First-principles data

Task: estimate the rVV10 result for a 2D sheet of trigonal Zr3S5Te (P31m, trigonal) (number of layers: 1).
Answer: formation energy per atom -1.46 eV per atom

Task: estimate the vdW-DF2 result for hexagonal TaTi5 (P6/mmm, hexagonal) (remark: doubtful: it includes the strain energy of another functional's geometry).
Answer: formation energy per atom 0.04 eV per atom

Task: estimate the HSE06 hybrid DFT result for avogadrite (KBF4) (Pnma).
Answer: formation energy per atom -3.17 eV per atom
In the lab, it shows a formation enthalpy of -1881.5 kJ/mol (298 K).

Task: estimate the PET-OMat-S (machine-learned potential) result for monoclinic Fe6PtNi2 (C2/m, monoclinic).
Answer: formation energy per atom -0.03 eV per atom

Q: What does HSE06 hybrid DFT give for hexagonal KBaSb (P63/mmc, hexagonal) (remark: doubtful: it includes the strain energy of another functional's geometry)?
A: The formation energy per atom is -0.93 eV per atom.

Task: estimate the BEEF-vdW result for trigonal Ni3Cu2Al (P-3m1, trigonal) (remark: doubtful: it includes the strain energy of another functional's geometry).
Answer: formation energy per atom -0.23 eV per atom

Q: What does MS-PBEl give for cubic TiSb (P213, cubic) (remark: doubtful: it includes the strain energy of another functional's geometry)?
A: The formation energy per atom is -0.56 eV per atom.
In the lab, TiSb (P63/mmc) shows a formation enthalpy of -127 kJ/mol, or -0.656 eV per atom (give or take 0.025, at 298 K, by direct synthesis calorimetry).

Q: What does DFT (PBEsol) give for orthorhombic As4Se3O4 (Amm2, orthorhombic)?
A: The formation energy per atom is -0.49 eV per atom.

Q: What does HSE06 hybrid DFT give for monoclinic AgSeF5 (Cc, monoclinic)?
A: The formation energy per atom is -1.56 eV per atom.

Task: estimate the PET-MAD-S 1.6 (machine-learned potential) result for monoclinic BiSbSe2Te (P21/m, monoclinic) (remark: doubtful: it includes the strain energy of another functional's geometry).
Answer: formation energy per atom -0.27 eV per atom

Task: estimate the PET-OMAD-S (machine-learned potential) result for orthorhombic Li2SiS3 (Cmc21, orthorhombic).
Answer: formation energy per atom -1.08 eV per atom

Q: What does HSE06 hybrid DFT give for triclinic SrAs2SeS3 (P1, triclinic)?
A: The formation energy per atom is -0.72 eV per atom.

Q: What does HSE06 hybrid DFT give for monoclinic Al2O3 (P21/c, monoclinic)?
A: The formation energy per atom is -3.06 eV per atom.
When Al2O3 (corundum, R-3c) is measured, the formation enthalpy is -1675.7 kJ/mol (single crystal, 298.15 K, combustion calorimetry).

Task: estimate the r2SCAN+D3(BJ) result for triclinic SrAsP2 (P-1, triclinic) (remark: doubtful: it includes the strain energy of another functional's geometry).
Answer: formation energy per atom -0.76 eV per atom

Q: What does r2SCAN meta-GGA give for orthorhombic BaSrCd2Hg2 (Imm2, orthorhombic)?
A: The formation energy per atom is -0.39 eV per atom.

Q: What does HSE06 hybrid DFT give for monoclinic CsLiTeBr2Cl4 (C2, monoclinic)?
A: The formation energy per atom is -1.20 eV per atom.

Q: What does PET-OMAD-S+D3(BJ) (machine-learned potential) give for orthorhombic In4GaN5 (Imm2, orthorhombic)?
A: The formation energy per atom is -0.16 eV per atom.

Q: What does r2SCAN meta-GGA give for Hf6FeSn2 (P-62m)?
A: The formation energy per atom is -0.31 eV per atom.

Task: estimate the PET-OMAD-S (machine-learned potential) result for tetragonal YHf4Ru5 (P4/mmm, tetragonal).
Answer: formation energy per atom -0.69 eV per atom

Task: estimate the SOGGA result for orthorhombic Nb3AlC (Cmcm, orthorhombic) (remark: doubtful: it includes the strain energy of another functional's geometry).
Answer: formation energy per atom -0.49 eV per atom

Q: What does N12 give for tetragonal CaMgAgInSe4 (I-4, tetragonal)?
A: The formation energy per atom is -0.82 eV per atom.

Q: What does vdW-DF2 give for triclinic Cd3Hg2STe4 (P1, triclinic) (remark: doubtful: it includes the strain energy of another functional's geometry)?
A: The formation energy per atom is -0.23 eV per atom.

Task: estimate the r2SCAN+rVV10 result for monoclinic InGaTe3 (P21/c, monoclinic).
Answer: formation energy per atom -0.36 eV per atom

Task: estimate the r2SCAN meta-GGA result for Fe5Al3B2 (P4/mbm) (remark: doubtful).
Answer: formation energy per atom -0.14 eV per atom